Calculated properties

According to DFT-LDA, NaMgIrH6 (F-43m) has a mean high-frequency relative permittivity of 4.488, a zero-frequency electronic refractive index (directional average) of 2.119 and a signed birefringence (nε − nω) of 0.000.
According to r2SCAN meta-GGA, SrN3Cl (P2_1/m) has an ε(0) of 8.0.
At the AM05 level, Sr2Ag (Pnnm) (under 4 GPa) shows a density of states within about 0.2 eV of the Fermi energy of 0.732 states/eV per atom.
At the BLYP level, Sr2Ir (Fm-3m) shows a volume of 32.3 Å^3/atom.
At the BEEF-vdW level, CuNiSn4 (R-3m) shows a volume of 22.4 Å^3/atom.
According to GGA-PBEsol, SrLu2S4 (Fd-3m) has a compression modulus of 61 GPa.
At the GGA-PBEsol level, Si3Ge2C (Imm2) shows a volume of 16.8 Å^3/atom.
At the GGA-PBEsol level, barium metal-I shows a volume of 58.1 Å^3/atom. In the lab, it shows a volume of 62.50 Å³/atom (5 K, diffraction).